Calculated properties

Q: What does BLYP give for TaNbCN in P4/mmm?
A: The volume per atom is 11.5 Å³ per atom.

Task: estimate the PET-OMat-S (machine-learned potential) result for PtCuAl in F-43m.
Answer: volume per atom 15.9 Å³ per atom

Task: estimate the DFT-LDA result for SnPbO2 in Cm.
Answer: volume per atom 17.4 Å³ per atom

Experiment gives AgCuS (Cmcm) a volume of 18.00 Å³/atom (diffraction).
Task: estimate the r2SCAN meta-GGA result for copper silver sulfide in Cmcm.
Answer: volume per atom 18.3 Å³ per atom